Co(SCN)2 (C2/m): calculated and measured properties

### Volume
| source | value | notes |
|---|---|---|
| measured | 16.55 Å³/atom | 2 K, diffraction |
| measured | 16.72 Å³/atom | 300 K, diffraction |
| optB88-vdW+U | 16.23 Å³/atom | calculated |
| r²SCAN | 17.04 Å³/atom | calculated |
| LDA | 13.8 Å³/atom | calculated |
| rev-vdW-DF2 | 14.74 Å³/atom | calculated |
| SCAN+rVV10 | 16.05 Å³/atom | calculated |
| r2SCAN+U | 17.4 Å³/atom | calculated |
| r2SCAN+rVV10 | 14.97 Å³/atom | calculated |
| rVV10 | 15.29 Å³/atom | calculated |
| r2SCAN+U+rVV10 | 16.48 Å³/atom | calculated |

### Formation energy
| source | value | notes |
|---|---|---|
| measured | 24.2 kcal/mol, or 0.15 eV/atom | formation enthalpy, 298 K, thiocyanate |
| r2SCAN+rVV10 | 0.13 eV/atom | calculated |
| LDA | 0.065 eV/atom | calculated |
| r²SCAN | 0.139 eV/atom | calculated |
| rev-vdW-DF2 | 0.109 eV/atom | calculated |

### Band gap
| source | value | notes |
|---|---|---|
| measured | 3.2 eV | powder, diffuse reflectance |
| r2SCAN+U | 2.14 eV | calculated |
| r2SCAN+U+rVV10 | 2.08 eV | calculated |
| r2SCAN+rVV10 | 0.32 eV | calculated |
| HSE | 2.77 eV | calculated |
| LDA | 0.00 eV | calculated |
| MVS | 0.35 eV | calculated |
| rev-vdW-DF2 | 0.00 eV | calculated |
| r2SCAN+rVV10+SOC | 0.79 eV | calculated |
| PBEsol+SOC | 0.00 eV | calculated |
| PBEsol+DMFT | 2.25 eV | calculated |
| GGA-PBE | 0.00 eV | calculated |
| r²SCAN | 0.79 eV | calculated |
| GW (G0W0 from r2SCAN) | 1.06 eV | calculated |
| SCAN+rVV10 | 1.05 eV | calculated |

### Density
| source | value | notes |
|---|---|---|
| measured | 1.955 g/cm³ | - |
| rVV10 | 2.716 g/cm³ | calculated |
| r2SCAN+U+rVV10 | 2.52 g/cm³ | calculated |
| r²SCAN | 2.44 g/cm³ | calculated |
| r2SCAN+rVV10 | 2.77 g/cm³ | calculated |
| rev-vdW-DF2 | 2.818 g/cm³ | calculated |
| r2SCAN+U | 2.39 g/cm³ | calculated |